Calculated properties

[rMS-RPBEl] C4H7N3Se2 in No. 14 (remark: doubtful: the cells may differ in a second way, such as a distortion that only some of them made, so their differences needn't come from the stated change): harmonic average of the effective mass of holes over crystal directions = 1.224 mₑ
[PBEsol] ordered Zn0.5Cd0.5S0.25Se0.25Te0.5 in No. 38, -0.8% (001) biaxial strain: harmonic average of the effective mass of holes over crystal directions = 0.147 mₑ, strain energy = 0.734 meV atom⁻¹, average in-plane normal stress (+ tensile, − compressive) = -0.463 GPa
[PBEsol] BeZnSi2As4 in No. 1: harmonic average of the effective mass of holes over crystal directions = 0.217 mₑ, total energy with respect to the I-4-ordered phase = -0.951 meV atom⁻¹
[SCAN+rVV10] As2O3 in No. 160, uniaxially strained by -3% along [1-100]: harmonic average of the effective mass of holes over crystal directions = 1.028 mₑ, strain energy = 6.614 meV atom⁻¹, stress along the uniaxial loading direction (positive for tension) = -3.833 GPa
[r²SCAN+D3(BJ)] C7H5Br2NO2 in No. 2, P = 3 GPa (remark: doubtful): harmonic average of the effective mass of holes over crystal directions = 2.323 mₑ
[optB88-vdW] C7H3F2N in No. 11 (remark: doubtful): harmonic average of the effective mass of holes over crystal directions = 3.537 mₑ
[r²SCAN] orthorhombic CsPbBr3 in No. 62, -1% (010) biaxial strain: harmonic average of the effective mass of holes over crystal directions = 1.506 mₑ, strain energy = 0.672 meV atom⁻¹, average in-plane normal stress (+ tensile, − compressive) = -0.239 GPa; vs observed: unstrained CsPbBr3 (Pnma): hole mass = 0.26 m_e (angle-resolved photoelectron spectroscopy)
[r²SCAN+rVV10] SnH3Cl in No. 36: harmonic average of the effective mass of holes over crystal directions = 1.706 mₑ
[rev-vdW-DF2] Ga2STe2 in C2/m: harmonic average of the effective mass of holes over crystal directions = 0.351 mₑ
[r²SCAN] wolframite-type InVO4, +1% (100) biaxial strain: harmonic average of the effective mass of holes over crystal directions = 1.225 mₑ, strain energy = 1.554 meV atom⁻¹, average in-plane normal stress (+ tensile, − compressive) = 2.516 GPa
[rVV10] Ga2CS in No. 115: harmonic average of the effective mass of holes over crystal directions = 0.317 mₑ
[r²SCAN] Ag3TaSSe3 in R3m, -2% biaxial strain in the (11-20) plane: harmonic average of the effective mass of holes over crystal directions = 0.679 mₑ, strain energy = 2.936 meV atom⁻¹, average in-plane normal stress (+ tensile, − compressive) = -0.778 GPa
[MS2] wurtzite GaAs, -3% (11-20) biaxial strain: harmonic average of the effective mass of holes over crystal directions = 0.166 mₑ; vs observed: unstrained GaAs (F-43m): hole mass = 0.48 m_e (density-of-states)
[r²SCAN] rhombohedral LaAlO3 in No. 167 (remark: doubtful): harmonic average of the effective mass of holes over crystal directions = 1.625 mₑ
[LDA] PdPtSe2O6 in P-1: harmonic average of the effective mass of holes over crystal directions = 2.499 mₑ
[r²SCAN-L] CaTlO6I in No. 149 (remark: doubtful): harmonic average of the effective mass of holes over crystal directions = 5.563 mₑ